1. InN, biaxially strained by -4.5% in the (10$\bar{1}$0) plane, cell otherwise fixed: GFN1-xTB (tight binding) energy relative to the unstrained cell 43.35 meV/atom, mean in-plane stress, positive in tension -9.809 GPa
2. Ir, uniaxially strained by -0.8% along [110]: MEAM (force field) volume 14.1 Å³ per atom [observed: unstrained Ir (Fm-3m): volume 14.15 Å³/atom (diffraction)]
3. CuZn$_5$ [R32]: optB88-vdW volume 13.5 Å³ per atom
4. LaAu$_2$Cd$_2$ [I4/mmm]: PBEsol resistivity times mean free path, ρλ (along c) 13.57 10⁻¹⁶ Ω m²